DFT results

GFN1-xTB (tight binding) predicts that AgCl [P6_3mc] (remark: without LO-TO splitting) has a highest phonon wavenumber at q = 0 (without LO–TO splitting) of 225 cm^-1. Measurements on AgCl (Fm-3m) find a highest zone-centre phonon of 119 cm⁻¹ (25 K, far-infrared reflection).

GGA-PBEsol predicts that zinc-blende AlAs (+0.5% biaxial strain in the (001) plane) (remark: without LO-TO splitting) has a highest phonon wavenumber at q = 0 (without LO–TO splitting) of 351 cm^-1. Experiment gives unstrained AlAs (zinc blende, F-43m) a highest zone-centre phonon of 363 cm⁻¹ (Raman).